Computed values

At the SevenNet-0 (machine-learned potential) level, β′-ZnAg shows an atomic volume of 16 Å³/atom. In the lab, it shows a volume of 15.72 Å³/atom (diffraction).
According to GGA-PBE, TaTiC2 [R-3m] (+1.2% uniaxial strain along [1-100]) has an atomic volume of 11 Å³/atom.
According to GGA-PBEsol, FePd intermetallic [R$\bar{3}$m] has an atomic volume of 13 Å³/atom.
At the GGA-PBE level, GaAlNP [P3m1] (-2% biaxial strain in the (0001) plane) shows an atomic volume of 15 Å³/atom.
At the r²SCAN level, Pb$_5$C$_3$Ge$_2$ [P3m1] (at 3 GPa) shows an atomic volume of 22 Å³/atom.
At the PET-OMat-S+D3(BJ) (machine-learned potential) level, ordered Sc$_{0.5}$In$_{0.5}$N [R$\bar{3}$m] (biaxially strained by -1.6% in the (0001) plane) shows an atomic volume of 12 Å³/atom.
According to MACE-MPA-0 (machine-learned potential), InGe2TaO6 [P4/mmm] has an atomic volume of 14 Å³/atom.
According to rev-vdW-DF2, the tin molybdenum sulfide SnMoS$_4$ [P$\bar{6}$m2] (biaxially strained by +2.4% in the (0001) plane) has an atomic volume of 21 Å³/atom.
At the PET-OMat-S (machine-learned potential) level, ordered Hf$_{0.75}$Zr$_{0.25}$N [C2/m] ([001] axis strained uniaxially by +2%) shows an atomic volume of 12 Å³/atom.
At the GGA-PBEsol level, rutile-type NiF$_2$ ([110] axis strained uniaxially by +0.8%) shows an atomic volume of 11 Å³/atom. Measurements on unstrained NiF2 (P42/mnm) find a volume of 11.11 Å³/atom (diffraction).
At the revPBE level, the zirconium chromium antimonide Zr$_{10}$CrSb$_5$ [I422] ([110] axis strained uniaxially by +1%) shows an atomic volume of 22 Å³/atom.
At the CHGNet 0.3.0 (machine-learned potential) level, pyrochlore In$_2$Ge$_2$O$_7$ shows an atomic volume of 11 Å³/atom. Measurements on In2Ge2O7 (C2/m) find a volume of 12.54 Å³/atom (diffraction).
At the EAM (force field) level, TaMo [Cmmm] shows an atomic volume of 17 Å³/atom.
At the rigid-ion Morse (force field) level, MgSiO$_3$ [C2/m] (biaxially strained by -1% in the (001) plane) shows an atomic volume of 9 Å³/atom. In experiments on unstrained MgSiO3 (Pbca), the volume is 10.41 Å³/atom (diffraction).
At the WC level, ZrHf$_2$SiO$_8$ [Pm] shows an atomic volume of 11 Å³/atom.
At the GGA-PBEsol level, the indium gold oxide InAuO [Cmme] (at 6 GPa) shows an atomic volume of 18 Å³/atom.
According to GGA-PBEsol, the iridium silicide IrSi [P2$_1$3] ([001] axis strained uniaxially by +1%) has an atomic volume of 13 Å³/atom. As measured, unstrained IrSi (Pnma) has a volume of 13.99 Å³/atom (diffraction).
At the LDA level, paraelectric SbSI [Pnma] ([010] axis strained uniaxially by +2.4%) shows an atomic volume of 28 Å³/atom. Measurements on unstrained SbSI (Pnma) find a volume of 29.73 Å³/atom (diffraction).
At the GGA-PBEsol level, ordered GeSe$_{0.2}$Te$_{0.8}$ [I4/mmm] shows an atomic volume of 25 Å³/atom.
At the LDA level, w-BN [P63mc] (+1% uniaxial strain along [1-100]) shows an atomic volume of 6 Å³/atom. Experiment gives unstrained BN (F-43m) a volume of 5.91 Å³/atom (diffraction).
At the GGA-PBE level, Hf3Nb2N5 [R-3m] shows an atomic volume of 11 Å³/atom.
At the bond-order (force field) level, Cd6Se5Te [R3] shows an atomic volume of 28 Å³/atom.
According to optB86b-vdW, LiHg6Cd [P4/mmm] has an atomic volume of 23 Å³/atom.
According to r2SCAN+D3(BJ)-ATM, ordered W$_{0.5}$Mo$_{0.5}$Se$_2$ [Pmmn] ([010] axis strained uniaxially by +1%) has an atomic volume of 21 Å³/atom.
At the GGA-PBEsol level, ordered Sn$_{1.5}$Ge$_{1.5}$N$_4$ [Imm2] shows an atomic volume of 12 Å³/atom.
At the PET-OMAD-S+D3(BJ) (machine-learned potential) level, the sodium strontium indium phosphide NaSrIn$_3$P$_4$ [P$\bar{4}$3m] shows an atomic volume of 26 Å³/atom.
At the GFN1-xTB (tight binding) level, β-Si$_3$N$_4$ (at 15 GPa) shows an atomic volume of 11 Å³/atom. In the lab, Si3N4 (P63/m) at ambient pressure shows a volume of 10.39 Å³/atom (150 K, diffraction).
At the LDA level, ordered MoS$_{1.5}$Se$_{0.5}$ [P2$_1$/m] (biaxially strained by +1.2% in the (001) plane) shows an atomic volume of 18 Å³/atom.
According to GFN1-xTB (tight binding), CuAu-type In$_{0.5}$Ga$_{0.5}$P (biaxially strained by +2% in the (001) plane) has an atomic volume of 24 Å³/atom.
At the GGA-PBEsol level, Na$_2$Mg$_5$Sn$_3$ intermetallic [I4/mmm] (biaxially strained by +1.5% in the (001) plane) shows an atomic volume of 26 Å³/atom.
At the rev-vdW-DF2 level, Si3C2Ge [P3m1] shows an atomic volume of 14 Å³/atom.
According to GGA-PBEsol, Si2N2O [Cmc21] (-1.5% biaxial strain in the (001) plane) has an atomic volume of 12 Å³/atom. Experimentally, unstrained Si2N2O (Cmc21) has a volume of 11.70 Å³/atom (diffraction).